Simulation summary

r²SCAN+rVV10 with independent particles and HSE06's gap, at long wavelengths run on In2HfBr6 (#147) finished: zero-frequency birefringence at the independent-particle level = 0.082, index of refraction n(λ → ∞) at the independent-particle level = 2.19
r²SCAN with independent particles and HSE06's gap, at long wavelengths run on antiferrodistortive strontium titanate finished: zero-frequency birefringence at the independent-particle level = 0.001, index of refraction n(λ → ∞) at the independent-particle level = 2.23; vs experiment: SrTiO3 (Pm-3m): refractive index = 2.402 (at 600 nm, minimum deviation in a prism); SrTiO3 (phase not stated): size of the birefringence = 0.001 (single crystal, 99% 18O-substituted, ferroelectric, approximate low-temperature maximum, zero field, rotating analyzer)